cubic GdRu2 (Fd-3m), +2.4% biaxial strain in (001), no Poisson relaxation by LDA → net moment 2.25 μB per atom [measured: unstrained GdRu2 (C14, P63/mmc): saturation moment per atom = 2.12 μB]
trigonal TaWS2Se2 (P3m1), biaxially strained by -3% in the (0001) plane by PBE+D3(BJ) → volume 18.3 Å³ per atom
GeSc2Te4, freestanding sheet, ε = +2.4% along the shortest lattice translation, zero transverse strain by WC → electron affinity 4.58 eV
Zn6SeSTe4 (P3) by Stillinger-Weber (force field) → volume 25.9 Å³ per atom
tetragonal Nb2VGe2 (P4/mbm) by PBE → net moment 0.07 μB per atom
orthorhombic ScBa2TaO6 (Pmm2) by PBEsol (remark: doubtful) → mean electron mass 0.61 electron masses
Sr2RuSnO6 (I4/m), -1.2% uniaxial strain along [100] by vdW-DF-C09 (remark: not the ground state) → net moment 0.20 μB per atom
layered hexagonal AlN (P63/mmc), started as P63/mmc by r2SCAN0 → calculated band gap 5.79 eV [measured: AlN (wurtzite, P63mc): band gap = 5.9 eV (300 K)]
hexagonal CaCuP (P6_3/mmc), [0001] axis strained uniaxially by -3% by PBEsol (remark: without LO-TO splitting) → top optical phonon 310 cm⁻¹
monoclinic LiNiP2O7 (C2), +1.6% biaxial strain in (100), no Poisson relaxation by PBEsol → density of states within about 0.4 eV of the Fermi level 0.311 states/eV per atom, spin polarisation near the Fermi level 28.15 %, largest spin moment on one atom 0.850 μB, energy relative to the unstrained cell 4.649 meV/atom, mean in-plane stress, positive in tension 4.416 GPa
tetragonal Li2Mg2CS (P4mm) by PET-MAD-S 1.6 (machine-learned potential) → volume 16.0 Å³ per atom
orthorhombic Pb2OF2 (Cmmm) by r2SCAN → hole mass (harmonic mean over directions) 0.800 m_e
orthorhombic TiPtSiGe (Pmc2_1) by PBEsol (remark: doubtful: it relaxed to a cell whose proportions differ from the given one's by over 8%) → volume 15.5 Å³ per atom
tetragonal CuZnO2 (P-4m2) by revPBE → net moment 0.23 μB per atom
trigonal LiTi3S6 (P-3m1), biaxially strained by +1% in the (0001) plane by r2SCAN → density of states within about 0.2 eV of the Fermi level 0.372 states/eV per atom
orthorhombic Au3Cu3In2 (Amm2) by LDA → calculated band gap 0.00 eV
trigonal S (P3_121) by PBE+D3 → bulk modulus 14 GPa [measured: S (orthorhombic, Fddd): bulk modulus = 7.7 GPa]
rhombohedral Sn3Si5 (R3m) by PBE → energy of formation 0.16 eV per atom
cubic ZnS, [001] axis strained uniaxially by -0.8% by GW (G₀W₀@PBE) → calculated smallest direct gap 3.111 eV [measured: unstrained ZnS (zinc blende, F-43m): band gap = 3.7 eV]
tetragonal Ba2MnFeO6 (P4/mmm) by PET-OMat-S (machine-learned potential) → shear modulus (Hill average) 74.75 GPa, Young's modulus (Hill average) 183.4 GPa, elastic constant C11 188.4 GPa, elastic constant C12 69.87 GPa, elastic constant C13 75.10 GPa, elastic constant C33 191.6 GPa
hexagonal WP (P-6m2) by rSCAN → energy of formation -0.46 eV per atom
rhombohedral Al2AsSb (R3m), biaxially strained by -2% in the (11-20) plane by TPSS → calculated band gap 0.56 eV
LiNbO2 (P63/mmc) by HSE06@PBE → calculated band gap 2.43 eV
cubic Au3Ge (Fm-3m), lattice fixed to that of Au3Cd by PBEsol → density of states within about 0.2 eV of the Fermi level 0.191 states/eV per atom, mean Fermi velocity 11.51 10⁵ m/s
ScAs (Fm-3m), on the lattice of YAs by PBEsol → density of states within about 0.2 eV of the Fermi level 0.140 states/eV per atom, shear modulus (Hill average) 35.82 GPa, Young's modulus (Hill average) 83.34 GPa, elastic constant C11 84.71 GPa, elastic constant C12 19.50 GPa, elastic constant C44 38.15 GPa
monoclinic NiP2 by SevenNet-l3i5 (machine-learned potential) → energy of formation -0.39 eV per atom [measured: formation enthalpy = -129.3 kJ/mol (298 K, relative to white phosphorus)]
orthorhombic SrZrO3 (Pnma), [010] axis strained uniaxially by +1.5% by PBEsol (remark: doubtful) → hole mass (harmonic mean over directions) 4.996 m_e
cubic CrFeCoAg (F-43m), lattice fixed to that of CrFeCoZn by PBEsol → mean Fermi velocity 1.264 10⁵ m/s, largest spin moment on one atom 2.547 μB
BN (P-6m2), +4.5% biaxial strain in the (0001) plane by r2SCAN+rVV10 → calculated band gap 4.61 eV [measured: unstrained BN (P-6m2): optical gap = 6.04 eV (deep-UV cryogenic micro-photoluminescence of the exciton)]
monoclinic Cd2Sn2GeO8 (C2/m) by MACE-MPA-0 (machine-learned potential) → lowest optical phonon at the zone centre (negative if imaginary) 31.93 cm⁻¹
monoclinic Si4C3Ge (Cm), [001] axis strained uniaxially by +2% by revPBE → calculated band gap 0.00 eV
trigonal PtMoS4 (P-3m1) by rev-vdW-DF2 (remark: doubtful) → density of states within about 0.2 eV of the Fermi level 0.195 states/eV per atom